DFT results

Compound & Symmetry & Case & Functional & Remark & Result & expt. \\
\hline
rutile (titanium(IV) oxide) & - & (001) surface plane, 7.4 Å film & Buckingham (force field) & - & γ$_{surf}$ 2.44 J/m² & TiO2 (rutile, P42/mnm): mean surface energy = 2.2 J/m² (surface enthalpy) \\
Ge$_5$Si$_2$C & P3m1, No. 156 & neutral $\mathrm{Ge_{C}}$, under -0.5% of biaxial strain in the (0001) plane (on the ordered crystal's own axes), 32-atom cell & DFT (LDA) & - & near-Fermi-level density of states (DOS, window half-width ≈ 0.4 eV) 0.102 states/eV per atom & - \\
NaCl-type gallium mononitride(001) surface & - & 10.6 Å film & DFT-PBE & - & work function 4.69 eV & GaN (P63mc): work function = 4.1 eV \\
WTiO4 & Imm2 & - & PET-OMat-S (machine-learned potential) & - & lowest zone-center optical phonon frequency (negative if imaginary) 109.4 1/cm & - \\
cubic strontium titanium oxide & - & - & DFT-PBE & - & calculated E$_{gap}$ 1.87 eV & band gap = 3.2 eV (298 K) \\
VCrBr$_3$Cl$_3$ & - & 2D form & DFT-PBEsol & doubtful: the cell and its end members may not have kept one structure & alloy formation energy referenced to the corresponding VCrCl$_6$ and VCrBr$_6$ sheets 1.395 meV atom⁻¹ & - \\
GaAlN2 & R-3m & - & DFT-HSE06 & - & calculated E$_g$^dir 3.958 eV & - \\
face-centered cubic aluminium & - & - & DFT (LDA) & - & V/N 15.9 Å3/atom & volume = 16.41 Å³/atom (diffraction) \\
Ta5NbN6 & Pmm2 & C substituting for N (site 3 of 4), 1 in 12 & DFT-r2SCAN & - & near-Fermi-level density of states (DOS, window half-width ≈ 0.4 eV) 0.232 states/eV per atom & - \\
In4AlAsP3Sb & P1 & - & PBEsol+D3 & - & harmonic average of the effective mass of holes over crystal directions 0.129 m_e; mixing energy relative to In$_4$AlP$_4$Sb and In$_4$AlAs$_4$Sb in the I$\bar{4}$ structure 0.516 meV atom⁻¹ & - \\
Ru$_2$GaP(100) surface & P2$_1$, No. 4 & 9.5 Å film & DFT-PBE & - & work function 4.53 eV & - \\
NaLiTaNbO$_6$ & R3, No. 146 & - & MACE-MPA-0+D3(BJ) (machine-learned potential) & - & elastic stiffness coefficient c$_{44}$ 60.92 GPa; highest Γ-point phonon frequency of the simulation cell 912.0 1/cm; mixing energy relative to Li$_2$TaNbO$_6$ and Na$_2$TaNbO$_6$ in the R3 structure 20.21 meV atom⁻¹; Poisson's ratio from the Hill-averaged bulk and shear moduli 0.259; longitudinal wave velocity of the polycrystalline aggregate 5.947 km s⁻¹; transverse sound velocity v$_t$ of the polycrystalline aggregate 3.393 km s⁻¹ & - \\
Pb$_2$Bi$_2$Te$_5$(010) surface & Cm, No. 8 & 6.3 Å film & HSE06@PBE & - & calculated E$_{gap}$ 1.42 eV & - \\
LiRh$_2$As(110) surface & Fm$\bar{3}$m, No. 225 & 8.3 Å film & BLYP & - & work function 3.68 eV & - \\
BeZn2S2Se & P3m1 & (11-20) surface, 5.6 Å film & PW91 & - & electron affinity 3.76 eV & - \\
L12-ordered Au$_3$Cu(111) surface & - & 4.6 Å film & DFT-PBEsol & doubtful & work function 5.35 eV & - \\